First-principles data

CuRu3Al2 (#164) by PBE => ρλ along the c-axis 9.466 10⁻¹⁶ Ω m²
NaCl-type KI, uniaxially strained by -1.5% along [110] by PBEsol+D3(BJ) => static relative permittivity 4.9 [experimental value: unstrained KI (Fm-3m): static permittivity 4.94 (at 1 MHz)]
Ga4Te2SeS (#156), (0001)-plane biaxial strain: -1.2% by LDA => energy relative to the unstrained structure 2.366 meV/atom, average in-plane stress (tensile positive) -1.269 GPa
Si6CGe5 (#156), (0001)-plane biaxial strain: +1.5% by PBEsol => mean atomic volume 20.0 Å³ per atom
zinc-blende HfC (F-43m), +1.5% uniaxial strain along [001] by GLLB-SC (remark: doubtful) => electron effective mass 0.51 m_e
NaSc2AuO4 (#12) by PBE => electron effective mass 0.71 m_e
WTiO4 (#65), (010)-plane biaxial strain: +1% by PET-OMat-S (machine-learned potential) (remark: doubtful: it relaxed to a cell whose proportions differ from the given one's by over 8%) => mean atomic volume 11.7 Å³ per atom
CaPb2Zr3O9 (#99) by PBEsol => heat of formation -2.81 eV per atom
Zr2NbMo2C5 (#139) by PBE => mean atomic volume 11.6 Å³ per atom
KMn4F13 (I-4) by PBE+U => cell length a 9.799 angstrom, unit cell dimension c 4.857 angstrom
HfGe2SiO8 (Pmmm), at 7.5 GPa by PBE => hole conductivity effective mass (directional harmonic mean) 1.762 m_e
Ga2AlN3 (#186) by PBEsol => static relative permittivity 9.7
Ca2SeSO6 (#31) by PBE => mean atomic volume 14.6 Å³ per atom
ZnCd2WN4 (#7), +1.5% equibiaxial strain in (001), other strain components zero by GLLB-SC => electron effective mass 0.69 m_e
ordered Sn0.5Ge2.5N4 (#166), (11-20)-plane biaxial strain: -0.8% by PBEsol => electron effective mass 0.20 m_e
BaSrHfNbO6 (Pmmm) by LDA => N(E) within ~0.2 eV of EF 0.269 states/eV per atom
wurtzite GaP (P63mc) by PBEsol => mean atomic volume 20.1 Å³ per atom [experimental value: GaP (F-43m): volume 20.24 Å³/atom (diffraction)]
Ti3NiSi4 (#6), (001)-plane biaxial strain: +2.25% by PBEsol => N(E) within ~0.2 eV of EF 0.499 states/eV per atom, energy relative to the unstrained structure 5.506 meV/atom, average in-plane stress (tensile positive) 2.887 GPa
CuMoN2 (#194) by PET-OMat-S (machine-learned potential) => lowest Γ-point phonon frequency excluding acoustic modes (imaginary reported as negative) -108.3 1/cm
wurtzite ZnO (#186), uniaxially strained by -0.5% along [11-20] by PBEsol (remark: without LO-TO splitting) => highest Γ-point phonon frequency 534 1/cm [experimental value: ZnO (P63mc): highest zone-centre phonon 552 cm⁻¹ (the silent B1 mode, at 10 K, by inelastic neutron scattering, on a single crystal)]
Ba2InTaO6 (#123) by TPSS (remark: doubtful) => hole conductivity effective mass (directional harmonic mean) 0.633 m_e
Ge5Si (#156), (0001)-plane biaxial strain: +2% by PBEsol => εzz (z normal to the (0001) plane) -0.866 %
HfTiCSi (#160), (0001)-plane biaxial strain: +4.5% by CHGNet 0.3.0 (machine-learned potential) => mean atomic volume 15.1 Å³ per atom
CoNi3Ge2Si2 (#6), (001)-plane biaxial strain: +0.75% by PET-OMat-S (machine-learned potential) => mean atomic volume 12.8 Å³ per atom